Simulation summary

We ran r²SCAN on lithium copper sulfide (Li2Cu3S3) in P-6m2, hexagonal and found that its volume per atom is 16 Å³ per atom.
We ran HSEsol on Cu2MgSiTe4 in I-42m, tetragonal and found that its volume per atom is 27 Å³ per atom.
We ran r2SCAN+U on Ag2FeCl4 in I-42m and found that its volume per atom is 28 Å³ per atom.
We ran r²SCAN on intermetallic BaHgPb in P-3m1, trigonal and found that its volume per atom is 35 Å³ per atom.
We ran r²SCAN on ZrNi2Cu in Pmmn and found that its volume per atom is 13 Å³ per atom.
When CrPSe2S in Fdd2, orthorhombic is calculated with PBE, the volume per atom is 23 Å³ per atom.
When HoNbRu4Ge2 in I41/amd (no spin) is calculated with PBE, the volume per atom is 16 Å³ per atom.
When KMgH2(BH4) in Cm, monoclinic is calculated with HSE06, the volume per atom is 11 Å³ per atom.
We ran r2SCAN+U on BaV(BO3)2 in R-3, rhombohedral and found that its volume per atom is 12 Å³ per atom.
When Rb2AlS2I in C2/m, monoclinic is calculated with HSEsol, the volume per atom is 40 Å³ per atom.
We ran r2SCAN+U on NaMnFeO3 in C222 and found that its volume per atom is 13 Å³ per atom.
When (SCl3)(SO3Cl) in P-3 is calculated with r2SCAN+D4, the volume per atom is 24 Å³ per atom.
When lithium scandium copper antimonide (LiScCu2Sb2) in P-3m1, trigonal is calculated with r²SCAN, the volume per atom is 18 Å³ per atom.
In experiments on PtI4 (Pbca), the volume is 34.80 Å³/atom (diffraction). When PtI4 in P3121 is calculated with r2SCAN+rVV10, the volume per atom is 36 Å³ per atom.
When LaVO3 (Pnma) is measured, the volume is 12.08 Å³/atom (diffraction). We ran PBE on orthorhombic LaVO3 and found that its volume per atom is 12 Å³ per atom.
Experimentally, SrMg2Sb2 (P-3m1) has a volume of 29.96 Å³/atom (diffraction). When SrMg2Sb2 in P-3m1 is calculated with r²SCAN, the volume per atom is 30 Å³ per atom.
We ran r2SCAN+rVV10 on potassium tin chloride (KSn2Cl5) in I4/mcm, tetragonal and found that its volume per atom is 27 Å³ per atom.
When Mn5Fe2O4S4 in I-4m2, tetragonal is calculated with r²SCAN, the volume per atom is 16 Å³ per atom.
When Mg3W2Cl12 in P-31m is calculated with r2SCAN+rVV10, the volume per atom is 23 Å³ per atom.
When Zn2NiMn3O8 in C2/m is calculated with r²SCAN, the volume per atom is 10 Å³ per atom.
When vanadium beryllium boride (V2BeB2) in Immm, orthorhombic is calculated with r²SCAN, the volume per atom is 9 Å³ per atom.
When intermetallic ScTiFe2 in Fm-3m, cubic is calculated with r²SCAN, the volume per atom is 15 Å³ per atom.
When BaCdO2 (Pnma) is measured, the volume is 16.86 Å³/atom (diffraction). When barium cadmium oxide (BaCdO2) in R-3m, rhombohedral is calculated with r2SCANh, the volume per atom is 16 Å³ per atom.
As measured, IrSi3 (P63mc) has a volume of 13.57 Å³/atom (diffraction). We ran r²SCAN on iridium silicide (IrSi3) in P63mc, hexagonal and found that its volume per atom is 15 Å³ per atom.
When Na3Al(BO3)2 in P-1, triclinic is calculated with r²SCAN, the volume per atom is 10 Å³ per atom.
When Li2OsZn3 in P-3m1 is calculated with r²SCAN, the volume per atom is 14 Å³ per atom.
We ran r2SCAN+rVV10 on magnesium beryllium carbide (MgBe3C2) in P4/nmm, tetragonal and found that its volume per atom is 8 Å³ per atom.
We ran r²SCAN on Y2O2Se in P-3m1, trigonal and found that its volume per atom is 17 Å³ per atom.
When TlCa2AsTe4 in Cm, monoclinic is calculated with r²SCAN, the volume per atom is 32 Å³ per atom.
When potassium sodium aluminum phosphide (K2NaAlP2) in Ibam, orthorhombic is calculated with r2SCANh, the volume per atom is 25 Å³ per atom.
In experiments on K2Cd2O3 (P21/c), the volume is 18.24 Å³/atom (diffraction). When potassium cadmium oxide (K2Cd2O3) in P21/c, monoclinic is calculated with r²SCAN, the volume per atom is 18 Å³ per atom.
We ran r2SCAN+rVV10 on lithium calcium antimonide (Li2Ca3Sb4) in P21/c, monoclinic and found that its volume per atom is 27 Å³ per atom.